First-principles data

Au1 Cu1 Zr1, thin film exposing the (100) face, thickness ≈ 8 Å, Ag substituted for the outermost Au
functional: hybrid DFT (HSE06)
theoretical energy band gap: 0.00 eV

Rh1 Sn1 Y2 (P21/m)
functional: hybrid DFT (HSE06)
N(E) within ~0.2 eV of E_F: 0.364 states/eV per atom

Ti3 W5 (C2/m), neutral C_i, supercell of 24 atoms, under titanium-rich conditions
functional: SOGGA
remark: doubtful: it includes the strain energy of another functional's geometry
energy of formation: -0.98 eV

Cu8 Sb1 (110) (I4/mmm), thickness t = 11.0 Å
functional: WC
N(E) within ~0.2 eV of E_F: 0.314 states/eV per atom

Hf1 N7 Nb1 Ti5 (Imm2)
functional: mBEEF
remark: doubtful: it includes the strain energy of another functional's geometry
formation energy from the elements: -1.70 eV/atom

Fe1 O1 Pd1 Te1 (100) (P4/nmm), thickness t = 5.8 Å
functional: hybrid DFT (HSE06)
N(E) within ~0.2 eV of E_F: 0.128 states/eV per atom
degree of spin polarisation around E_F: 48.70 %
largest local magnetic moment (spin contribution): 3.808 Bohr magnetons

Al1 Au2 Pd5 (I4/mmm), neutral V_Pd (next to 4 Al and 8 Pd), supercell of 32 atoms
functional: DFT (r2SCAN)
mean outward relaxation of the nearest neighbours around the defect: -0.069 Å
maximum host-atom displacement Δr_max: 0.142 Å

Nb2 Pt1 S8 Ti1 (P3m1), neutral S_i, supercell of 36 atoms
functional: GFN1-xTB (tight binding)
N(E) within ~0.4 eV of E_F: 0.834 states/eV per atom

Rb2GeAs2 (Ibam), neutral As vacancy, 30-atom cell
functional: r²SCAN+D3(BJ)
net spin magnetisation per cell: 1 Bohr magnetons
largest local magnetic moment (spin contribution): 0.170 Bohr magnetons

CoNiCuSi (F-43m), Au substituting for Co, 1 in 8
functional: DFT (PBEsol)
N(E) within ~0.4 eV of E_F: 0.620 states/eV per atom
degree of spin polarisation around E_F: -3.74 %
largest local magnetic moment (spin contribution): 0.373 Bohr magnetons

Hf2 Se10 V1 Zr2 (C2/m), 2D form, 1 layer thick
functional: r²SCAN+D3(BJ)
formation energy from the elements: -1.30 eV/atom

LaAgOSe (P4/nmm), (100) surface, 10.2 Å film
functional: HISS+SOC
ionization potential (IP): 4.29 eV

copper disulfide (CuS2) (R-3m), (11-20) face, thickness t = 12.7 Å
functional: vdW-DF-C09
N(E) within ~0.2 eV of E_F: 0.462 states/eV per atom

6R-tantalum disulfide, Sb_S (site 1 of 4), 1 of 16 replaced
functional: vdW-DF2
remark: doubtful: the cells may differ in a second way, such as a distortion that only some of them made, so their differences needn't come from the stated change
N(E) within ~0.4 eV of E_F: 0.538 states/eV per atom

Ge7 V10 (P-31m)
functional: DFT (PBEsol)
N(E) within ~0.4 eV of E_F: 0.791 states/eV per atom

copper(III) oxide (Cu2O3) (Cmmm), Ni_Cu (site 2 of 3), 1 of 12 replaced
functional: r²SCAN+rVV10
N(E) within ~0.4 eV of E_F: 0.403 states/eV per atom
degree of spin polarisation around E_F: -5.62 %
net spin magnetisation per cell: 7.903 Bohr magnetons
largest local magnetic moment (spin contribution): 0.692 Bohr magnetons

Ag1 Au2 Mg2 (101) (P4/mbm), thickness t = 11.9 Å
functional: DFT (PBEsol)
surface formation energy: 1.01 J/m^2

Ti2MnFe (P4/mmm)
functional: DFT (r2SCAN)
remark: doubtful; without LO-TO splitting
highest-frequency Γ mode without LO–TO splitting: 275 cm-1

Al3 Cu2 Ni2 (11-20) (R3m), thickness t = 4.0 Å
functional: DFT (PBEsol)
surface formation energy: 1.66 J/m^2

CaMgIn (Pnma)
functional: DFT (PBEsol)
volume per atom: 26.8 Å3/atom

Au1 Ni1 Y1 (001) (P21/c), thickness t = 13.7 Å
functional: hybrid DFT (HSE06)
work function Φ: 3.75 eV

YPtAl (Pnma), (010) surface, 8.7 Å film
functional: DFT (r2SCAN)
average nearest-neighbor distance ⟨d_NN⟩: 2.654 Å
separation of the film's two opposite outermost atomic planes: 6.587 Å
shortest interatomic distance: 2.517 Å

Co4 Ir1 Nb1 (F-43m)
functional: HSE12
remark: doubtful: the run may have ended in a false, metastable or unconverged electronic or spin state
N(E) within ~0.4 eV of E_F: 0.422 states/eV per atom
degree of spin polarisation around E_F: -54.52 %
largest local magnetic moment (spin contribution): 2.118 Bohr magnetons

rock-salt thulium monosulfide
functional: DFT (r2SCAN)
volume per atom: 21.3 Å3/atom

Ge1 Pb2 S1 Sn2 Te4 (Imm2)
functional: DFT (r2SCAN)
theoretical energy band gap: 0.69 eV

M-yttrium tantalate (C2/c), Ru_Ta, 1 of 4 replaced
functional: r²SCAN+D3(BJ)
theoretical max. energy gap near E_F: 1.045 eV
theoretical gap between the highest occupied and lowest unoccupied levels: 1.045 eV
measured: undoped YTaO4 (C2/c): band gap = 5.0 eV (transmittance)

Al1 As3 In5 Sb3 (Pm), neutral V_In (site 1 of 5), supercell of 24 atoms
functional: DFT (r2SCAN)
theoretical gap between the highest occupied and lowest unoccupied levels: 0.000 eV

Sc3 Si1 Te2 (010) (C2/m), thickness t = 18.0 Å
functional: SG4
remark: doubtful: it includes the strain energy of another functional's geometry
surface formation energy: 1.46 J/m^2

Fr2 Pd3 Te4 (110) (Fmmm), thickness t = 6.0 Å
functional: hybrid DFT (HSE06)
theoretical minimum direct band gap: 0.467 eV

Ag4 As3 Sb1 Sr2 (P-4m2)
functional: WC
N(E) within ~0.4 eV of E_F: 0.245 states/eV per atom

Ge1 Pd5 Si1 Y2 (P4mm)
functional: DFT (r2SCAN)
formation energy from the elements: -0.94 eV/atom

Al1 In4 P1 Sb4 (010) (Imm2), thickness t = 11.2 Å
functional: r²SCAN+SOC
ionization potential (IP): 4.67 eV